First-principles data

Pb2SSe [R-3m], (11-20) surface, 4.2 Å film by SevenNet-l3i5 (machine-learned potential) -> surface energy 0.16 J/m2
Si2CGe [Pmn21], Ga substituting for Si (4-fold site), 1 in every 16 substituted by SCAN (remark: doubtful: it relaxed to a cell whose proportions differ from the given one's by over 8%) -> density of states within about 0.4 eV of the Fermi level 0.097 states/eV per atom
Hf3S4Se2 [Cm] by vdW-DF-cx -> hole mass (harmonic mean over directions) 0.302 m_e
ordered W0.5Mo0.5Si2 [C2/m], (100) face, 15.7-Å-thick slab by optB88-vdW -> work function 4.70 eV
ZrTaS2Se2 [Pm], nanosheet, 1-layer slab by rev-vdW-DF2 -> formation energy -1.15 eV/atom
Cd12S10TeSe [P1] by BLYP+D3 -> formation energy -0.83 eV/atom
Sc5AlN6 [C2/m] by DFT-PBEsol (remark: doubtful: it includes the strain energy of another functional's geometry) -> formation energy -1.90 eV/atom
α-PtO2 [P-3m1], nanosheet, 3-layer by vdW-DF-C09 -> electron effective mass 0.93 m_e
Sc2SnGeSb2Te8 [C222] by PET-OMat-S (machine-learned potential) -> formation energy -0.43 eV/atom
AlAs, film with its surfaces parallel to the (001) planes, approx. thickness 8 Å, Ga instead of the outermost Al by DFT (LDA) -> work function 4.88 eV
γ-CsPbI3 by DFT-PBE -> lattice constant a 10.84 Å, lattice constant b 4.883 Å, lattice constant c 18.15 Å, density 4.983 g/cm³, mean distance to the nearest neighbour 3.363 Å, shortest distance between two atoms 3.127 Å [experimental value: a = 8.864, b = 12.484, c = 8.578 Å (295 K, diffraction, on the paper's own axes)]
TiCo2InN [P4/mmm] by DFT-r2SCAN (remark: doubtful) -> volume 12.5 Å³/atom
PbCdTe2 [Pmn21] by PET-OMAD-S (machine-learned potential) (remark: doubtful: it relaxed to a cell whose proportions differ from the given one's by over 8%) -> bulk modulus 26 GPa
α-ZrSi [Pnma], (100) surface, 10.4 Å film by DFT-r2SCAN -> work function 2.58 eV
YNbO4 [P2/c], (001) face, 5.3-Å-thick slab by DFT-PBE -> electron affinity 3.23 eV
BeZn2SSe2 [P3m1], (11-20) surface, 9.5 Å film by DFT-PBEsol -> ionization potential 5.77 eV
TiNbCN [P-1], neutral Ti-on-Nb antisite, 32-atom cell, from the pure elements by r2SCAN+SOC (remark: doubtful: it includes the strain energy of another functional's geometry) -> formation energy -1.15 eV
Eu2AgCuP2 [P-6m2] by DFT-PBEsol -> lattice constant a 4.157 Å, lattice constant c 7.914 Å
Mg2SnZnO4 [Cmmm] by WC -> formation energy -1.89 eV/atom
fluorite-type CoSi2 [Fm-3m], (111) face, 12.4-Å-thick slab by DFT-PBE -> surface energy 1.47 J/m2
Cd3F2Br4 [I4/mmm] by DFT-PBE -> mean electronic relative permittivity 3.264
InS [R3m], nanosheet, 1-layer slab by PBE+D3(BJ) -> mean distance to the nearest neighbour 2.537 Å, height between the outermost atoms 5.191 Å, lattice constant a 3.875 Å
MoGeSi [I4mm], neutral Mo vacancy, relative to the pure elements, supercell of 27 atoms by DFT (LDA) -> formation energy 3.18 eV
Cd2ZnTe3 [Cmc21], (110) face, 8.8-Å-thick slab by DFT-PBEsol -> surface energy 0.25 J/m2